Computed values

Q: What does r2SCAN+SOC give for Au2ZnSiS2Te2 [C2]?
A: The volume is 26.5 Å³ per atom.

Task: estimate the r2SCAN result for cubic Au2Sb [Fm-3m].
Answer: volume 23.0 Å³ per atom

Task: estimate the HSE06 result for orthorhombic NbVO4 [Cmm2].
Answer: volume 11.1 Å³ per atom

Task: estimate the PET-MAD-S 1.6 (machine-learned potential) result for monoclinic Zn3N2 [C2/m].
Answer: volume 10.9 Å³ per atom

Task: estimate the HSE06 result for cubic Pt3ZrB [Pm-3m].
Answer: volume 15.3 Å³ per atom

Task: estimate the HSE06 result for Zn2Mg2SeTe3 [R3m] (-1% uniaxial strain along [11-20]).
Answer: volume 29.4 Å³ per atom

When AlAsO4 (P3121) is measured, the volume is 13.68 Å³/atom (diffraction).
Q: What does PET-OMat-S+D3(BJ) (machine-learned potential) give for AlAsO4 [I-4]?
A: The volume is 16.1 Å³ per atom.

Q: What does PBEsol give for Si2CN4 [Aea2] (+1.2% uniaxial strain along [100])?
A: The volume is 13.5 Å³ per atom.

Experimentally, PtFe (P4/mmm) has a volume of 13.80 Å³/atom (diffraction).
Q: What does HSE06 give for L10 PtFe [P4/mmm]?
A: The volume is 14.2 Å³ per atom.

Q: What does SevenNet-0 (machine-learned potential) give for trigonal GaIn2Te2Se [P-3m1] (biaxially strained by +1.5% in the (11-20) plane)?
A: The volume is 28.6 Å³ per atom.

Task: estimate the AM05+U result for MgLa3Y2 [P4/mmm].
Answer: volume 32.3 Å³ per atom

Task: estimate the HSE06 result for trigonal SrBa2Te3 [P-3m1].
Answer: volume 41.6 Å³ per atom

Task: estimate the PET-OMat-S (machine-learned potential) result for monoclinic TaHfGe4 [C2/m].
Answer: volume 17.4 Å³ per atom

Task: estimate the r2SCAN+rVV10 result for orthorhombic ordered Fe3Al0.5Ga0.5Ge2 [Immm].
Answer: volume 14.4 Å³ per atom

Task: estimate the PET-OMAD-S (machine-learned potential) result for rhombohedral GaTa2B [R3m].
Answer: volume 14.7 Å³ per atom

Experimentally, SiPt (Pnma) has a volume of 14.79 Å³/atom (diffraction).
Task: estimate the BLYP result for cubic SiPt [Pm-3m].
Answer: volume 15.7 Å³ per atom